| Compound | Symmetry | Case | lab value | Theory | Remark | Result |
|---|---|---|---|---|---|---|
| PdNi2 | No. 71 | uniaxial [001] strain of +1.5% | - | PBE | - | lattice parameter along the a axis 2.652 angstrom; cell parameter along the b axis 3.528 angstrom; cell parameter along the c axis 8.049 angstrom; mass per unit volume 9.871 g/cm³; average nearest-neighbor distance 2.547 angstrom; shortest Pd–X distance (X in the first shell) 2.614 angstrom |
| NaTl-type LiCd | - | - | a = 6.69 Å (NaTl type) | PBE | - | lattice parameter along the a axis 6.718 angstrom; mass per unit volume 5.230 g/cm³; average nearest-neighbor distance 2.909 angstrom |
| LuAlHfO5 | No. 38 | pressurized to 6 GPa | - | r2SCAN | - | lattice parameter along the a axis 10.30 angstrom; cell parameter along the b axis 3.807 angstrom; cell parameter along the c axis 10.23 angstrom; mass per unit volume 7.620 g/cm³; average nearest-neighbor distance 1.958 angstrom; shortest O–X distance (X in the first shell) 1.829 angstrom |
| Ta2TiVC4 | No. 10 | ε_biax = -2% in the (010) plane | - | PBEsol | - | lattice parameter along the a axis 5.184 angstrom; cell parameter along the b axis 3.113 angstrom; cell parameter along the c axis 5.226 angstrom; mass per unit volume 10.63 g/cm³; average nearest-neighbor distance 2.112 angstrom; shortest Ta–X distance (X in the first shell) 2.150 angstrom |
| NbWTi2O8 | No. 44 | uniaxial [010] strain of +1% | - | PBE | - | lattice parameter along the a axis 6.731 angstrom; cell parameter along the b axis 6.854 angstrom; cell parameter along the c axis 5.906 angstrom; mass per unit volume 6.100 g/cm³; average nearest-neighbor distance 1.991 angstrom; shortest Ti–X distance (X in the first shell) 1.981 angstrom |
| Ti2TaNbN4 | No. 160 | ε_biax = +1.6% in the (0001) plane | - | r2SCAN | - | lattice parameter along the a axis 3.091 angstrom; cell parameter along the c axis 29.86 angstrom; mass per unit volume 8.579 g/cm³; average nearest-neighbor distance 2.153 angstrom; shortest Ta–X distance (X in the first shell) 2.176 angstrom; distance from tantalum to the furthest atom in its first coordination sphere 2.192 angstrom |
| TiMoS4 | No. 187 | ε_biax = -3% in the (0001) plane | - | PBE+D3(BJ) | - | lattice parameter along the a axis 3.122 angstrom; cell parameter along the c axis 11.98 angstrom; mass per unit volume 4.469 g/cm³; average nearest-neighbor distance 2.386 angstrom; shortest Mo–X distance (X in the first shell) 2.392 angstrom; distance from molybdenum to the furthest atom in its first coordination sphere 2.392 angstrom |
| CsRb | No. 123 | ε_biax = -1.2% in the (001) plane | - | PBE | doubtful | lattice parameter along the a axis 5.599 angstrom; cell parameter along the c axis 6.446 angstrom; distance from cesium to the furthest atom in its first coordination sphere 6.446 angstrom |
| PbTiO2Te | I4mm | - | - | PBEsol | - | lattice parameter along the a axis 3.644 angstrom; cell parameter along the c axis 13.00 angstrom; mass per unit volume 7.978 g/cm³; average nearest-neighbor distance 2.308 angstrom; shortest Ti–X distance (X in the first shell) 1.981 angstrom; distance from titanium to the furthest atom in its first coordination sphere 1.981 angstrom |
| HfZrGe2 | Cmmm | at 5 GPa | - | r2SCAN | - | lattice parameter along the a axis 3.905 angstrom; cell parameter along the b axis 4.931 angstrom; cell parameter along the c axis 7.552 angstrom; mass per unit volume 9.476 g/cm³; average nearest-neighbor distance 2.709 angstrom; mean distance between the hafnium site and the 4 closest atoms 2.701 angstrom |
| LaBiAl2O6 | No. 132 | pressurized to 8 GPa | - | PBEsol | - | lattice parameter along the a axis 5.242 angstrom; cell parameter along the c axis 7.527 angstrom; mass per unit volume 7.994 g/cm³; average nearest-neighbor distance 1.992 angstrom; shortest La–X distance (X in the first shell) 2.456 angstrom; distance from lanthanum to the furthest atom in its first coordination sphere 2.840 angstrom |
| SnP | No. 107 | ε_biax = -1% in the (001) plane | SnP (GeP type, tetragonal, I4mm): density = 5.68 g/cm³ (high-pressure phase quenched to ambient, powder X-ray diffraction); unstrained SnP (I4mm): a = 3.831, c = 5.963 Å | PBE | - | lattice parameter along the a axis 3.829 angstrom; cell parameter along the c axis 6.132 angstrom; mass per unit volume 5.529 g/cm³; average nearest-neighbor distance 2.633 angstrom; shortest P–X distance (X in the first shell) 2.633 angstrom; distance from phosphorus to the furthest atom in its first coordination sphere 2.742 angstrom |
| ScAl3C3 | No. 194 | - | a = 3.355, c = 16.776 Å (diffraction) | PBEsol | - | lattice parameter along the a axis 3.345 angstrom; cell parameter along the c axis 16.64 angstrom; mass per unit volume 3.335 g/cm³; average nearest-neighbor distance 2.060 angstrom; shortest C–X distance (X in the first shell) 1.931 angstrom; distance from carbon to the furthest atom in its first coordination sphere 2.058 angstrom |
| FeO | I-4m2 | at 6 GPa | FeO (cubic, Fm-3m) at ambient pressure: density = 6 g/cm³ (298 K) | LDA | - | lattice parameter along the a axis 2.999 angstrom; cell parameter along the c axis 4.187 angstrom; mass per unit volume 6.336 g/cm³; average nearest-neighbor distance 1.829 angstrom; shortest Fe–X distance (X in the first shell) 1.829 angstrom; distance from iron to the furthest atom in its first coordination sphere 1.829 angstrom |
| InBN2 | No. 8 | - | - | r2SCAN | - | lattice parameter along the a axis 12.98 angstrom; cell parameter along the b axis 2.777 angstrom; cell parameter along the c axis 5.312 angstrom; mass per unit volume 5.619 g/cm³; average nearest-neighbor distance 1.650 angstrom; conventional-cell β 108.4 degrees |
| ScBN2 | No. 156 | pressurized to 4 GPa | - | PBEsol | - | lattice parameter along the a axis 3.008 angstrom; cell parameter along the c axis 4.977 angstrom; mass per unit volume 3.567 g/cm³; average nearest-neighbor distance 1.679 angstrom; mean distance between the scandium site and the 4 closest atoms 1.997 angstrom |
| Ti2IrPdSi4 | No. 6 | uniaxial [010] strain of -0.75% | - | r2SCAN | - | lattice parameter along the a axis 4.777 angstrom; cell parameter along the b axis 3.868 angstrom; cell parameter along the c axis 6.390 angstrom; mass per unit volume 7.244 g/cm³; average nearest-neighbor distance 2.458 angstrom; shortest Ir–X distance (X in the first shell) 2.395 angstrom |
| NaLaAg2Zn2 | Cm | +0.8% uniaxial strain along [010] | - | PBEsol | - | lattice parameter along the a axis 10.37 angstrom; cell parameter along the b axis 4.701 angstrom; cell parameter along the c axis 7.238 angstrom; mass per unit volume 6.593 g/cm³; average nearest-neighbor distance 2.765 angstrom; shortest La–X distance (X in the first shell) 3.075 angstrom |
| Hf2CoNiSi2 | No. 160 | uniaxial [0001] strain of +0.5% | - | PBEsol | - | lattice parameter along the a axis 4.045 angstrom; cell parameter along the c axis 19.90 angstrom; mass per unit volume 9.377 g/cm³; average nearest-neighbor distance 2.475 angstrom; shortest Ni–X distance (X in the first shell) 2.481 angstrom; distance from nickel to the furthest atom in its first coordination sphere 2.503 angstrom |
| TiSiO4 | No. 12 | uniaxial [010] strain of +3% | - | r2SCAN | - | lattice parameter along the a axis 9.481 angstrom; cell parameter along the b axis 3.812 angstrom; cell parameter along the c axis 7.245 angstrom; mass per unit volume 3.824 g/cm³; average nearest-neighbor distance 1.804 angstrom; shortest Ti–X distance (X in the first shell) 1.901 angstrom |
| In2BAs3 | P3m1 | +1% biaxial strain in the (0001) plane | - | PBE | - | lattice parameter along the a axis 4.109 angstrom; cell parameter along the c axis 10.12 angstrom; mass per unit volume 5.220 g/cm³; average nearest-neighbor distance 2.397 angstrom; shortest In–X distance (X in the first shell) 2.604 angstrom; distance from indium to the furthest atom in its first coordination sphere 2.666 angstrom |
| GeSi3O8 | No. 5 | ε_biax = -2.4% in the (001) plane | - | r2SCAN | - | lattice parameter along the a axis 6.898 angstrom; cell parameter along the b axis 6.893 angstrom; cell parameter along the c axis 6.913 angstrom; mass per unit volume 2.878 g/cm³; average nearest-neighbor distance 1.626 angstrom; shortest O–X distance (X in the first shell) 1.611 angstrom |
| Ga3AlP4 | Amm2 | -1.5% biaxial strain in the (001) plane | - | PBEsol | - | lattice parameter along the a axis 3.794 angstrom; cell parameter along the b axis 7.586 angstrom; cell parameter along the c axis 11.04 angstrom; mass per unit volume 3.765 g/cm³; average nearest-neighbor distance 2.344 angstrom; shortest Al–X distance (X in the first shell) 2.347 angstrom |
| delafossite CuInO2 | No. 166 | ε_biax = +2.25% in the (0001) plane | unstrained CuInO2 (delafossite, R-3m): a = 3.292, c = 17.388 Å | PBE | - | lattice parameter along the a axis 3.435 angstrom; cell parameter along the c axis 17.23 angstrom; mass per unit volume 5.952 g/cm³; average nearest-neighbor distance 1.940 angstrom; shortest O–X distance (X in the first shell) 1.841 angstrom; distance from oxygen to the furthest atom in its first coordination sphere 1.841 angstrom |